DFT results

We ran SevenNet-0 (machine-learned potential) on Li6Hf2S7 in C2/c, monoclinic and found that its E_form is -1.45 eV/atom. When PtCo3Si4 in R3, rhombohedral is calculated with RPBE, the DOS within ~0.2 eV of E_F is 0.431 states/eV per atom. We ran PBEsol on LaLuO3 in P3m1 (+0.75% uniaxial strain along [11-20]) and found that its lowest zone-centre optic mode frequency (negative when imaginary) is 99.84 cm^-1. In experiments on Sr2NiTeO6 (C2/m), the band gap is 3.97 eV (powder, diffuse reflectance). When Sr2NiTeO6 in I4/m, tetragonal is calculated with r2SCAN (remark: not the ground state), the computed bandgap energy is 1.80 eV.